compound & space group & case & theory & remark & result & experiment \\
\hline
ordered Si0.5Ge0.5 & R3, No. 146 & at p = 5 GPa & LDA & - & density of states within about 0.2 eV of the Fermi level 0.161 states/eV per atom & - \\
InGaV2O8 & C2/m, No. 12 & - & PBEsol & - & transverse speed of sound in a polycrystal 3.279 km/s; elastic Debye temperature 467.9 K & - \\
AlVO4 & F-43m & - & PBEsol & - & mean electron effective mass 3.29 m_e & - \\
magnesium aluminium oxide spinel & Fd-3m, No. 227 & -3% strain applied along the [111] axis & PET-OMat-S (machine-learned potential) & - & volume 9.6 Å³/atom & unstrained MgAl2O4 (Fd-3m): volume = 9.42 Å³/atom (diffraction) \\
Cs2MgICl3 & Immm, No. 71 & - & HSE06 & doubtful: the cell and its end members may not have kept one structure & energy of mixing from Cs2MgCl4 and Cs2MgI4 in the I4/mmm structure 59.50 meV/atom & - \\
TlCl2Br & Cm, No. 8 & at p = 3 GPa & SevenNet-l3i5+D3(BJ) (machine-learned potential) & - & lowest optical phonon at the zone centre (negative if imaginary) 32.01 cm⁻¹ & - \\
Ti2Ru3Al & P4/mmm, No. 123 & biaxial ε_∥ = +1.2%, (001) plane & HSE06 & without LO-TO splitting & highest zone-center phonon frequency 381 cm-1 & - \\
TiCo2Si & Fm-3m, No. 225 & - & MS1 & - & volume 11.7 Å³/atom & - \\
Ru2Pt3 & R-3m, No. 166 & - & r2SCAN & - & lowest optical phonon at the zone centre (negative if imaginary) 47.76 cm⁻¹ & - \\
L12 Fe3Ge & - & - & N12-SX & - & computed band gap 0.00 eV & - \\
Ag2CdSe4 & I41/a & - & rMS-RPBEl & doubtful: the cell's symmetry or starting geometry may have kept it from a lower structure & computed band gap 0.00 eV & - \\
KAcPH & P4/nmm, No. 129 & - & PBEsol & - & elastic Debye temperature 243.3 K & - \\
Ba2AuP & R-3m & - & PBEsol & - & volume 34.9 Å³/atom & - \\
Sr2Sb2O2S3 & C2/m, No. 12 & biaxial ε_∥ = +1.2%, (001) plane & PBEsol & - & energy relative to the unstrained cell 2.077 meV/atom; mean in-plane stress, positive in tension 1.274 GPa & - \\
KLu2NbO6 & R3 & - & PBEsol & - & lowest optical phonon at the zone centre (negative if imaginary) 97.02 cm⁻¹; mean electronic relative permittivity 4.272; long-wavelength refractive index (mean over directions) 2.067; birefringence (extraordinary less ordinary index) -0.058 & - \\
RbBaBi & P63/mmc, No. 194 & same cell size and shape as RbBaSb & optB88-vdW & - & computed band gap 0.20 eV & - \\
ScZnAlO4 & Imma & - & r2SCAN+D3(BJ) & - & mean electron effective mass 0.40 m_e & - \\
Y6AlGaN2 & Fm-3m, No. 225 & - & PBEsol & - & formation energy -1.05 eV/atom & - \\
ordered Mg0.5Hg0.5S & R3m, No. 160 & at p = 1 GPa & r2SCAN & - & volume 23.9 Å³/atom & - \\
AcRhH6 & R-3m, No. 166 & - & HSE06 & - & lattice constant a 4.788 Å; lattice constant c 12.09 Å; density 6.976 g/cm³; mean distance to the nearest neighbour 1.766 Å; shortest distance from Rh to its first shell of neighbours 1.640 Å; longest distance from Rh to its first shell of neighbours 1.640 Å & - \\
BaFe2PAs & I4mm, No. 107 & +0.75% strain applied along the [100] axis & r2SCAN & - & computed band gap 0.00 eV & - \\
Ba2Sr2ZnAu & P-4m2 & - & HSE06 & - & density of states within about 0.4 eV of the Fermi level 1.086 states/eV per atom; highest zone-centre vibration of the computed cell 102.2 cm⁻¹; energy of mixing from Sr4ZnAu and Ba4ZnAu in the P4/mmm structure 1.601 meV/atom & - \\
Be4Se3O & P-43m, No. 215 & +2% strain applied along the [110] axis & HSE06 & - & computed band gap 2.41 eV & - \\
VGe2I6 & C2/m, No. 12 & - & N12 & - & net magnetic moment 0.33 μB/atom & - \\
Zr2MoPd & P4/mmm, No. 123 & - & LDA (VWN) & - & density of states within about 0.2 eV of the Fermi level 0.666 states/eV per atom; mean Fermi velocity 3.667 10⁵ m/s & - \\
Ca2Si3 & C2/m, No. 12 & - & MS-B86bl & doubtful: it includes the strain energy of another functional's geometry & formation energy -0.02 eV/atom & - \\
ZrTeS4 & P2/m & +3.6% shear strain between [100] and [010] & rVV10 & - & lowest optical phonon at the zone centre (negative if imaginary) 39.38 cm⁻¹ & - \\
GeSi9 & I-4 & - & GFN1-xTB (tight binding) & without LO-TO splitting & highest zone-center phonon frequency 441 cm-1 & - \\
RuPt3 & P4/mmm, No. 123 & - & LDA & - & volume 14.3 Å³/atom & - \\
Ta2W2Ti & C2/m, No. 12 & - & PBEsol & without LO-TO splitting & highest zone-center phonon frequency 224 cm-1 & - \\
TiMoN & P31m, No. 157 & - & HISS & - & computed band gap 0.00 eV & - \\
SnCdSeTe & P4mm, No. 99 & - & LDA & - & computed band gap 0.00 eV & - \\